DFT results

Q: What does MACE-MPA-0 (machine-learned potential) give for NiRuPtSi3 (Pm) (remark: doubtful: it relaxed to a cell whose proportions differ from the given one's by over 8%)?
A: The ΔEf is -0.51 eV/atom.

Task: estimate the HSE06 result for Li4La4SiGe3 (C2).
Answer: DOS within ~0.4 eV of EF 0.502 states/eV per atom

Task: estimate the SevenNet-0 (machine-learned potential) result for HgK2SiTe4 (P4_2/mcm) (P-42m order with 0% unlike pairs).
Answer: mean atomic volume 33.7 Å^3/atom

Q: What does SCAN0 give for SiTe (Cmc21) (-0.75% uniaxial strain along [001])?
A: The calculated smallest valence-to-conduction band gap at the same k-point is 1.963 eV.

Task: estimate the PBEsol result for Co3U2Si (P6_3/mmc) (+2.4% biaxial strain in the (0001) plane).
Answer: mean atomic volume 14.0 Å^3/atom

Q: What does mBEEF give for Al2Co2Si (P-3m1)?
A: The DOS within ~0.2 eV of EF is 0.580 states/eV per atom.

Task: estimate the r²SCAN result for BiLiCa (P6_3/mmc).
Answer: electron band mass 0.40 m_e

Task: estimate the HSE06 result for ScGe2 (Cmcm) (+2.25% shear strain between [100] and [001]).
Answer: calculated E_gap 0.00 eV
In the lab, unstrained ScGe2 (Cmcm) shows a band gap of 0 eV (a metal, no gap).